Computed values

Within r²SCAN, Hf2Pt2AlSb in I-42d is found to have a formation energy of -1.1 eV/atom.

rhombohedral WRu₃C₄ in R3m was studied in r²SCAN, where its formation energy equals 0.4 eV/atom.

Within r2SCAN+D3(BJ), Se4I4BrCl3 in P1 is found to have a mean distance from Br to its nearest neighbour of 2.941 Å.

tetragonal Zr₄AgGa in I422 was studied in DFT-LDA, where its density of states within about 0.2 eV of the Fermi level equals 1.153 states/eV per atom.

tetragonal TaTiCrRu in P4mm was studied in GGA-PBEsol, where its magnetic moment equals 0.1 μB/atom.

Within DFT-LDA, orthorhombic Al₃TaO₇ in C222₁ is found to have a calculated band gap of 3.0 eV.

low quartz (SiO₂) (+6.75% shear strain between [1-100] and [0001]) was studied in DFT-LDA (remark: without LO-TO splitting), where its highest zone-center phonon equals 1138 cm-1. Measurements on unstrained SiO2 (P3221) find a highest zone-centre phonon of 1157 cm⁻¹ (1.5 K, infrared reflectivity fit).

tetragonal ordered In₀.₅Al₀.₅Bi in I4̄2d was studied in PET-MAD-S 1.6 (machine-learned potential), where its formation energy equals 0.0 eV/atom.

Within LAK, Ca2HfZrSbP3 in Pm is found to have a density of states within about 0.4 eV of the Fermi level of 0.146 states/eV per atom.

MgYGaO4 in Imma was studied in r²SCAN (remark: without LO-TO splitting), where its highest zone-center phonon equals 685 cm-1.

Within r2SCAN-L, tetragonal Ti₂WIn in P4/mmm is found to have a volume of 18 Å³/atom.

Within HSE, zircon-type ScVO₄ (at 8 GPa) is found to have a change in volume of -4.317 %.

monoclinic CoAgTe₄ in P2/m was studied in r²SCAN, where its lattice constant a equals 5.282 Å, its lattice constant b equals 3.978 Å, its lattice constant c equals 7.410 Å, its density equals 7.227 g/cm³, its mean distance to the nearest neighbour equals 2.601 Å and its β of the conventional cell equals 91.75 °.

Ca3AuN in Pm-3m was studied in WC, where its calculated band gap equals 0.0 eV.

Within rVV10, monoclinic ordered Sn₀.₅Ge₀.₅S in Pm is found to have a bulk modulus of 27 GPa.

monoclinic NaO₂Cl in C2/c (-0.5% uniaxial strain along [001]) was studied in r2SCAN+D3(BJ), where its static dielectric constant equals 4.

rhombohedral HfCu₃Se₃S in R3m was studied in r2SCAN+SOC, where its calculated band gap equals 0.0 eV.

Ti2GeC in R-3m was studied in r²SCAN, where its formation energy equals -0.9 eV/atom.

Within AK13, rhombohedral CaB₂SiO₆ in R3̄ (+2% biaxial strain in the (11-20) plane, other dimensions held) is found to have a calculated smallest direct gap of 7.165 eV.

Within rSCAN, monoclinic La₃YAl₄S₁₂ in Pm (remark: doubtful: it includes the strain energy of another functional's geometry) is found to have a formation energy of -1.9 eV/atom.

L12 Ni3Fe in Pm-3m was studied in r²SCAN, where its volume equals 11 Å³/atom. Measurements on it find a volume of 11.14 Å³/atom (diffraction).

Within r²SCAN, triclinic ordered Ba₀.₅Ca₀.₅PAs in P1̄ is found to have a bulk modulus of 47 GPa.

tetragonal CsBaAs in P4/nmm was studied in PET-OMAD-S (machine-learned potential), where its volume equals 44 Å³/atom.

orthorhombic CaCoOS in Cmc2₁ was studied in r2SCAN0, where its volume equals 17 Å³/atom.

tetragonal CaAuRuSi₂ in I4̄m2 was studied in HSE, where its lowest optical phonon at the zone centre (negative if imaginary) equals 118.1 cm⁻¹.

Within GW (G₀W₀@r2SCAN), trigonal BeCd₂Te₃ in P3m1 (+2.4% biaxial strain in the (0001) plane) is found to have a calculated smallest direct gap of 2.111 eV.

triclinic Mg₅ZnTeS₂Se₃ in P1 was studied in OFR2, where its electron effective mass equals 0.22 m_e.

Within GGA-PBEsol, rhombohedral ordered PbS₀.₂₅Te₀.₇₅ in R3̄m is found to have a formation energy of -0.4 eV/atom.

Within SG4, tetragonal ordered PtS₀.₅Se₀.₅ in P4̄m2 (-1% uniaxial strain along [110]) is found to have a volume of 20 Å³/atom.

hexagonal RbScTe₂ in P6₃/mmc (+1.6% biaxial strain in the (0001) plane) was studied in DD-PBE0, where its calculated smallest direct gap equals 2.340 eV.

Within GGA-PBEsol, KGaGeSeS3 in P1 is found to have a bulk modulus of 22 GPa.

Within B3PW91, monoclinic ordered In₀.₅Ga₀.₂₅Al₀.₂₅As₀.₇₅P₀.₂₅ in Cm is found to have a calculated band gap of 1.6 eV.